crystal & space group & case & theory & cell volume per atom [Å^3/atom] & expt. \\
\hline
Tl6AsPO8 & P3, trigonal & - & PBEsol & 20.3 & - \\
SnCdCu2Se3S & Cm, monoclinic & - & HSE06 & 24.0 & - \\
δ-WN & P-6m2 & - & PBEsol & 10.1 & volume = 10.23 Å³/atom (diffraction) \\
SrMg2Bi2 & I4/mmm & -2% biaxial strain in the (001) plane & HSE06 & 30.1 & - \\